{"compound": "Ba3La6CoCu2", "space_group": "P-31c", "method": "DFT (PBEsol)", "mean atomic volume [Å³/atom]": 36}
{"compound": "β-TeO2", "space_group": "Pbca", "experiment": "volume = 15.36 Å³/atom (diffraction)", "method": "rev-vdW-DF2", "mean atomic volume [Å³/atom]": 15}
{"compound": "orthorhombic K2Li2TiSe4", "space_group": "C222", "method": "SevenNet-l3i5+D3(BJ) (machine-learned potential)", "mean atomic volume [Å³/atom]": 25}
{"compound": "tetragonal IrCu5", "space_group": "P4/mmm", "method": "PET-OMAD-S (machine-learned potential)", "mean atomic volume [Å³/atom]": 12}
{"compound": "triclinic C3F6", "space_group": "P-1", "system": "at 2 GPa", "method": "DFT (LDA)", "mean atomic volume [Å³/atom]": 10}
{"compound": "monoclinic C14H8Se2", "space_group": "P21/c", "experiment": "volume = 12.07 Å³/atom (298 K, diffraction)", "method": "PET-OMAD-S+D3(BJ) (machine-learned potential)", "mean atomic volume [Å³/atom]": 11}
{"compound": "BiNi8CuSn2", "space_group": "P3m1", "method": "r2SCAN+rVV10", "mean atomic volume [Å³/atom]": 13}
{"compound": "orthorhombic MgV2O5", "space_group": "Cmcm", "method": "DFT (r2SCAN)", "mean atomic volume [Å³/atom]": 11}